{"formula": "tetragonal Na3TaSe4", "sg": "I-42m", "case": "P = 3 GPa", "xc": "r²SCAN+D3(BJ)-ATM", "atomic volume [A^3/atom]": 28.3}
{"formula": "tetragonal SrMg2Bi2", "sg": "I4/mmm", "xc": "PET-MAD-S 1.6 (machine-learned potential)", "atomic volume [A^3/atom]": 31.1}
{"formula": "monoclinic Y3Ga2InN6", "sg": "C2/m", "xc": "GGA-PBEsol", "formation enthalpy [eV/atom]": -0.83}
{"formula": "GaAl3N3As", "sg": "R3m", "xc": "BLYP", "density of states within about 0.2 eV of the Fermi energy [states/eV per atom]": 0.164}
{"formula": "tetragonal VNb2Mn3", "sg": "P4/mmm", "case": "cell parameters taken from TaNb2Mn3", "xc": "HSE", "density of states within about 0.2 eV of the Fermi energy [states/eV per atom]": 0.199}
{"formula": "monoclinic CdAlSiN3", "sg": "P21", "case": "ε_biax = +1.5% in the (100) plane", "xc": "r²SCAN", "elastic strain energy [meV atom⁻¹]": 6.065, "mean in-plane stress (negative in compression) [GPa]": 5.660}
{"formula": "orthorhombic MgZn3Se3Te", "sg": "Amm2", "case": "ε_biax = +1.5% in the (001) plane", "xc": "r²SCAN", "static dielectric constant": 9.2}
{"formula": "rhombohedral BaSrSbCl", "sg": "R3m", "xc": "PBEsol+D3(BJ)", "atomic volume [A^3/atom]": 33.7}
{"formula": "tetragonal MgHfZn6", "sg": "P4/mmm", "xc": "GGA-PBEsol", "density of states within about 0.2 eV of the Fermi energy [states/eV per atom]": 0.495, "G_VRH [GPa]": 36.09, "aggregate Young's modulus Y (VRH) [GPa]": 95.29, "elastic stiffness c11 [GPa]": 133.1, "elastic stiffness c12 [GPa]": 56.08, "elastic stiffness c13 [GPa]": 78.83}
{"formula": "δ-gallium(II) selenide", "case": "uniaxially strained by +1% along [11-20]", "xc": "r²SCAN+D3(BJ)", "unit-cell parameter a [angstrom]": 3.757, "c lattice constant [angstrom]": 32.11, "mass per unit volume [g/cc]": 5.000, "average nearest-neighbor distance [angstrom]": 2.443, "minimum first-shell coordination distance d_min of Ga [angstrom]": 2.430, "largest Ga–ligand distance in the first coordination shell [angstrom]": 2.463, "experimental value": "unstrained GaSe (4-layer polytype, P63mc): a = 3.755, c = 31.99 Å (crystal structure determination); unstrained GaSe (hexagonal): density = 5.03 g/cm³ (300 K)"}
{"formula": "scheelite-type yttrium vanadate", "case": "uniaxially strained by +1% along [001]", "xc": "r²SCAN", "static dielectric constant": 15.6, "experimental value": "unstrained YVO4 (I41/amd): static permittivity = 11.03 (polycrystal, microwave TE01δ resonator)"}
{"formula": "ZrSiO4", "sg": "F-43m", "xc": "r²SCAN", "remark": "without LO-TO splitting", "highest optical phonon frequency at Γ [1/cm]": 1071, "experimental value": "ZrSiO4 (zircon, tetragonal, I41/amd): highest zone-centre phonon = 1008 cm⁻¹ (Raman spectroscopy)"}
{"formula": "trigonal LaScNi2Sn2", "sg": "P-3m1", "xc": "MACE-MPA-0 (machine-learned potential)", "G_VRH [GPa]": 42.11, "aggregate Young's modulus Y (VRH) [GPa]": 108.2, "elastic stiffness c11 [GPa]": 169.2, "elastic stiffness c12 [GPa]": 70.06, "elastic stiffness c13 [GPa]": 48.95, "elastic stiffness c33 [GPa]": 108.0}
{"formula": "rhombohedral PbMgSeTe", "sg": "R3m", "xc": "DFT-LDA", "formation enthalpy [eV/atom]": -0.71}
{"formula": "tetragonal Sr2HfS4", "sg": "I4/mmm", "case": "cell parameters taken from Ba2HfS4", "xc": "HSE", "average nearest-neighbor distance [angstrom]": 2.660, "mean bond length between the Sr site and its 9 nearest neighbours [angstrom]": 3.377}
{"formula": "B1 titanium monocarbide", "case": "uniaxially strained by +1.5% along [110]", "xc": "GFN1-xTB (tight binding)", "atomic volume [A^3/atom]": 9.9, "experimental value": "unstrained TiC (Fm-3m): volume = 10.13 Å³/atom (diffraction)"}
{"formula": "hexagonal Mg4Ta2O9", "sg": "P63/m", "xc": "r²SCAN", "formation enthalpy [eV/atom]": -3.02}
{"formula": "tetragonal ordered Hf0.5Ti0.5Li", "sg": "P4mm", "case": "cell parameters taken from HfTiAg2", "xc": "WC", "calculated band gap [eV]": 0.00}
{"formula": "A15 Ti3Sb", "xc": "OFR2", "atomic volume [A^3/atom]": 17.3, "experimental value": "volume = 17.76 Å³/atom (diffraction)"}
{"formula": "ZrMo2SiC4", "sg": "P3m1", "case": "+1% biaxial strain in the (10-10) plane", "xc": "r²SCAN", "atomic volume [A^3/atom]": 13.0}
{"formula": "rhombohedral BaLaTe2", "sg": "R-3m", "case": "ε_biax = +2% in the (0001) plane, all other strains zero", "xc": "SevenNet-0 (machine-learned potential)", "remark": "without LO-TO splitting", "highest optical phonon frequency at Γ [1/cm]": 96}
{"formula": "orthorhombic NiSn", "sg": "Cmcm", "xc": "GGA-PBEsol", "formation enthalpy [eV/atom]": -0.23, "experimental value": "NiSn (phase not stated): formation enthalpy = -62.7 kJ/mol (298 K)"}
{"formula": "trigonal Pb4CGe3", "sg": "P3m1", "xc": "GGA-PBEsol", "remark": "without LO-TO splitting", "highest optical phonon frequency at Γ [1/cm]": 469}
{"formula": "tetragonal MoMnFeAl", "sg": "P4mm", "xc": "HSEsol", "K_0 [GPa]": 250}
{"formula": "tetragonal gadolinium orthoniobate", "sg": "I41/amd", "xc": "HSE", "lowest q = 0 optical phonon frequency ν_opt (minus sign if imaginary) [1/cm]": 93.06}
{"formula": "tetragonal aluminium phosphide", "sg": "P42/mnm", "xc": "PET-OMat-S (machine-learned potential)", "atomic volume [A^3/atom]": 21.9}
{"formula": "InP", "sg": "I4/m", "case": "at 1 GPa", "xc": "GGA-PBEsol", "lowest q = 0 optical phonon frequency ν_opt (minus sign if imaginary) [1/cm]": 41.86}
{"formula": "cubic BaSrLuAsO6", "sg": "F-43m", "xc": "HSE", "calculated band gap [eV]": 5.25}
{"formula": "Zr3Te4", "sg": "R-3m", "xc": "vdW-DF-C09", "density of states within about 0.2 eV of the Fermi energy [states/eV per atom]": 0.751}
{"formula": "tetragonal silver tetraiodocadmate", "sg": "I-42m", "case": "ε_biax = +2.4% in the (100) plane", "xc": "HISS", "atomic volume [A^3/atom]": 40.0}
{"formula": "Sr2CdBi2", "sg": "Cmc21", "xc": "LAK", "remark": "doubtful: it includes the strain energy of another functional's geometry", "formation enthalpy [eV/atom]": -0.74}
{"formula": "Al2GaB2P5", "sg": "Cm", "case": "+4.5% uniaxial strain along [010]", "xc": "GGA-PBEsol", "lowest q = 0 optical phonon frequency ν_opt (minus sign if imaginary) [1/cm]": 102.6}